Computed values

Within PBE, cubic perovskite CsHgF3 (space group Pm-3m) is found to have an average volume per atom of 20 Å³ per atom. As measured, it has a volume of 19.09 Å³/atom (diffraction). Within PBEsol, HfO6Sr2Ti (space group Amm2, No. 38) (under uniaxial strain of +2.4% in the [100] direction, other dimensions fixed) is found to have a conduction-band effective mass of 3.00 m0. Within PET-MAD-S 1.6 (machine-learned potential), HfN8Si5 (space group I-4, No. 82) (remark: doubtful: the cell is unstable against strain in DFT) is found to have a G_VRH of 92.48 GPa, a VRH-averaged elastic modulus E of 245.8 GPa, an elastic constant C11 of 309.2 GPa, an elastic constant C12 of 246.7 GPa, an elastic constant C13 of 190.0 GPa and an elastic constant C33 of 295.5 GPa. Within LDA, MoS8W3 (space group P-6m2, No. 187) (-4.5% biaxial strain in (0001), no Poisson relaxation) is found to have an E_strain of 77.01 meV atom⁻¹ and a mean in-plane stress σ_∥ (positive = tensile) of -17.88 GPa.